Within DFT (PBE), a sheet of orthorhombic ordered W₀.₅Mo₀.₅Se₂ [Pmma] (1 ML) is found to have an ionization potential of 5.20 eV.
A sheet of orthorhombic WSSe [Imm2] (1 ML) was studied in PBE+D3(BJ), where its hole mass (harmonic mean over directions) equals 0.442 m_e.
Within MACE-MPA-0 (machine-learned potential), a Te-for-Sb substitution in trigonal ordered GaP₀.₅Sb₀.₅ [P3m1] (on 1 of 9 sublattice sites) is found to have a substitution energy of -0.37 eV.
Within DFT-LDA, a sheet of trigonal PtPI [P3m1] (layer count 2) is found to have a density of states within about 0.2 eV of the Fermi level of 0.434 states/eV per atom.
In experiments on NiTe (P63/mmc), the formation enthalpy is -38 kJ/mol (298 K). Within DFT (r2SCAN), NiTe [R-3m] (remark: doubtful: it includes the strain energy of another functional's geometry) is found to have a formation energy of -0.19 eV per atom.
Within DFT-LDA, monoclinic Ga₃P₂As [Cm] is found to have a calculated smallest direct gap of 1.179 eV.
The (11-20) surface of Ga3AsSb2 [P3m1] (8.6 Å film) was studied in DFT (PBE), where its ionization potential equals 4.65 eV.
orthorhombic ordered In₀.₂₅Ga₀.₅Al₀.₂₅Sb [Pmm2] was studied in DFT (PBEsol), where its lattice constant a equals 4.401 Å, its lattice constant b equals 4.405 Å and its lattice constant c equals 12.43 Å.
An Al-for-Ni substitution (next to 12 Ni) in cubic CuNi₇ [Fm3̄m] (on 1 of 28 sublattice sites) was studied in DFT (PBEsol), where its lattice constant a equals 6.960 Å, its mean distance from the doped site to its 12 nearest neighbours equals 2.479 Å and its change in volume per atom equals 0.630 %.
Within PET-MAD-S 1.6 (machine-learned potential), the (112̄0) surface plane of WC-type NbN [P6̄m2] (slab thickness = 10.3 Å) is found to have a surface energy of 3.30 J/m².
Ga3Sc2AlPN5 [P3] was studied in DFT (PBEsol), where its energy of mixing from Ga3Sc2AlN6 and Ga3Sc2AlP6 in the P31m structure equals -32.76 meV/atom and its hole mass (harmonic mean over directions) equals 0.583 m_e.
Within DFT (PBEsol), the (0001) surface plane of hexagonal ThCd₃ [P6₃/mmc] (slab thickness = 9.8 Å) is found to have a calculated band gap of 0.00 eV.
The (112̄0) surface plane of hexagonal KCaCO₃F [P6̄m2] (slab thickness = 7.7 Å) was studied in r2SCAN+D3(BJ)-ATM, where its electron affinity equals 1.40 eV.
Experiment gives LaTiO3 (Pm-3m) a volume of 12.05 Å³/atom (diffraction). Within SevenNet-0 (machine-learned potential), cubic LaTiO₃ is found to have a volume of 12.4 Å³ per atom.
Within vdW-DF-C09, a neutral Li antisite on the In site in chalcopyrite LiInTe₂ [I4̄2d] (32-atom simulation cell, with respect to the elemental phases) (remark: doubtful: it includes the strain energy of another functional's geometry) is found to have a formation energy of 1.19 eV.
In experiments on bulk SrSe (NaCl structure, Fm-3m), the smallest direct gap is 4.47 eV (2 K, at X). The (110) surface of rock-salt SrSe [Fm-3m] (6.6 Å film) was studied in PBE0@PBE, where its calculated smallest direct gap equals 2.685 eV.
The (11-20) surface of AgCrS2 [R3m] (6.9 Å film) was studied in DFT (PBE), where its largest spin moment on one atom equals 2.943 μB.
Within DFT (PBEsol), the (112̄0) surface plane of rhombohedral CoNiSi₄ [R3̄m] (slab thickness = 7.5 Å) is found to have a mean distance to the nearest neighbour of 2.299 Å, a distance between the film's outermost nuclei of 5.753 Å and a shortest distance between two atoms of 2.274 Å.
A sheet of RhAsI was studied in DFT (PBEsol), where its lattice constant a equals 3.776 Å, its mean distance to the nearest neighbour equals 2.538 Å, its height between the outermost atoms equals 2.779 Å and its mean distance from Rh to its 3 nearest neighbours equals 2.407 Å.
Within PBE+D3(BJ), a sheet of monoclinic ordered W₀.₅Mo₀.₅S₁.₅Se₀.₅ [Pm] (layer count 3) is found to have a hole mass (harmonic mean over directions) of 0.995 m_e.
orthorhombic InGa₂N₃ [Cmc2₁] was studied in GFN1-xTB (tight binding), where its volume equals 14.2 Å³ per atom.
Within rev-vdW-DF2, a sheet of trigonal CrSeTe [P3m1] (layer count 2) is found to have a net magnetic moment of 0.79 μB per atom.
Within MACE-MPA-0 (machine-learned potential), monoclinic ordered Li₀.₅Na₀.₅AgO [C2/c] is found to have a bulk modulus of 52 GPa.
Within DFT (PBEsol), triclinic ordered Sr₀.₅Ca₀.₅MgO₄ [P1̄] is found to have a longitudinal speed of sound in a polycrystal of 6.568 km/s, a transverse speed of sound in a polycrystal of 3.211 km/s and an elastic Debye temperature of 476.5 K.